DFT results

## c-Si, (0 0 1) slab, 21.7 Å film, hydrogen-capped
HSE06@PBE results
calculated bandgap: 1.39 eV
observed: bulk Si (Fd-3m): band gap 1.11 eV (300 K)

## ordered W0.25Mo0.75 [R-3m], (0001) slab, 4.6 Å film
PBEsol results
calculated bandgap: 0.00 eV

## wurtzite HgSe [P63mc], (11-20) surface, 6.5 Å film
LDA results
calculated bandgap: 1.06 eV
observed: bulk HgSe (F-43m): band gap 0.0 eV (zero-gap material)

## BiSbSe2Te [R-3m], sheet, 3 layers
HSE06@PBE results
calculated bandgap: 0.79 eV
observed: bulk BiSbSe2Te (alloy, R-3m): band gap 0.26 eV (5 K, onset of infrared transmittance)

## Cr2TiS4 [C2/m], (0 0 1) slab, 15.8 Å film
r2SCAN results
calculated bandgap: 0.00 eV

## ordered Ga0.6Al0.4Sb [R3m]
PBE results
remark: doubtful: the gap is so narrow that the bands may be crossed or inverted
calculated bandgap: 0.14 eV
observed: Ga0.6Al0.4Sb (alloy, F-43m): band gap 1.16 eV (300 K, cast ingot, p-type 8.6e17 to 2.8e18 cm-3, optical)

## Bi2Te3 [R-3m], freestanding sheet, 2 layers
PBEsol0 results
calculated bandgap: 1.40 eV
observed: Bi2Te3 (R-3m): band gap 0.1 eV (film, 2 layers, Scanning tunnelling spectroscopy)

## Cd2HgSeTe2 [Imm2], (0 1 0) slab, 9.2 Å film
PBEsol+D3(BJ) results
calculated bandgap: 0.93 eV

## BN [P-6m2]
rev-vdW-DF2 results
calculated bandgap: 4.29 eV
observed: optical gap 6.04 eV (deep-UV cryogenic micro-photoluminescence of the exciton)

## ordered Hf0.5Zr0.5O2 [Pc], (0 1 0) slab, 15.9 Å film
PBE results
calculated bandgap: 3.76 eV

## zinc-blende CdTe [F-43m], (110) surface, 4.7 Å film
LAK results
calculated bandgap: 2.23 eV
observed: bulk CdTe (F-43m): band gap 1.4 eV (298 K, direct)

## Ca4P2O [I4/mmm], (1 0 0) slab, 11.3 Å film
r2SCAN results
calculated bandgap: 0.43 eV